DFT results

CaRuF5 (C2/c); DFT (PBE); density 3.62 g/cm³; energy above competing phases 67 meV/atom; cohesive energy 4.63 eV/atom; states at Fermi level 0.73 per eV per atom
antifluorite sodium oxide; r²SCAN+rVV10; volume 13.7 Å³/atom; vs experiment: volume = 14.25 Å³/atom (diffraction)
Ir2MnSn (Fm-3m); DFT (r2SCAN); density 14.92 g/cm³; cohesive energy 5.49 eV/atom
Cs5BiSnTe3 (P1); hybrid DFT (HSE06); formation energy -0.81 eV/atom
BaPtSbH (P3m1); DFT (PBEsol); net magnetic moment 0.00 μB/atom
CaMnAs2 (P4/nmm); DFT (r2SCAN); formation energy -0.88 eV/atom
Ho3Pd3GaGe2 (P-62m); DFT (PBE); formation energy -0.95 eV/atom
Ba3(BO3)As (P63/mmc); DFT (PBE); density 4.84 g/cm³; cohesive energy 5.33 eV/atom
NbS4 (C2/m); HSEsol; volume 27.1 Å³/atom
cesium hexabromopalladate(IV) (P-3m1); optB86b-vdW; formation energy -1.03 eV/atom
C14 Laves phase ScRe2; DFT (r2SCAN); density 13.48 g/cm³; energy above competing phases -175 meV/atom; cohesive energy 6.75 eV/atom; states at Fermi level 0.66 per eV per atom
GdZnSi (P63/mmc); DFT (PBE); net magnetic moment 2.44 μB/atom
K2CuFeBr6 (P21/c); r²SCAN+rVV10; largest atomic moment 3.81 μB; magnetisation 0.00 T; lead of parallel spins over the best other order -77 meV per magnetic atom
Cu5Mn4F18 (C2); DFT (r2SCAN); theoretical least direct gap 0.26 eV
Cs2AgHgF6 (I4/mmm); r²SCAN+rVV10; net magnetic moment 0.00 μB/atom
NaAg3Se2 (C2/m); DFT (r2SCAN); volume 22.6 Å³/atom
KBaBi (F-43m); vdW-DF-cx; density 4.51 g/cm³
Y3CuSnS7 (P63); r²SCANh; net magnetic moment 0.00 μB/atom
barium zirconium selenide (Cmcm); hybrid DFT (HSE06); theoretical least direct gap 1.30 eV
SrCaMnSb2 (Cc); DFT (r2SCAN); density 4.61 g/cm³; energy above competing phases 32 meV/atom; cohesive energy 3.39 eV/atom
Cs3SbS3 (P213); r²SCAN+rVV10; net magnetic moment 0.00 μB/atom
Ti6BiSb (P-4m2), NM calculation; DFT (PBE); theoretical band gap 0.00 eV
Tl3AsO4 (P63mc); DFT (PBE); density 7.03 g/cm³; energy above competing phases 35 meV/atom; cohesive energy 3.72 eV/atom
Ca2Lu2O5 (R3m); hybrid DFT (HSE06); theoretical least direct gap 4.39 eV
lithium orthotantalate (I-42m); DFT (r2SCAN); formation energy -2.65 eV/atom
chromium(III) fluoride (P6322); r²SCAN+U; theoretical band gap 3.60 eV
SrFe2Se4 (I4/m); r²SCAN linear response, Monte Carlo; Néel temperature by linear response 542 K
NiTa3S6 (P63/mcm); r²SCANh; largest atomic moment 1.38 μB; magnetisation 0.09 T; lead of parallel spins over the best other order 55 meV per magnetic atom
Na2CoO3 (Ama2); DFT (r2SCAN); net magnetic moment 0.00 μB/atom
Cs3AgAu2Sb2 (C2/m); hybrid DFT (HSE06); net magnetic moment 0.00 μB/atom
Mn2TeO6 (P-31m); r²SCAN+U; net magnetic moment 0.89 μB/atom
Ca3Ir2Zn2Si4 (Immm); DFT (r2SCAN); formation energy -0.71 eV/atom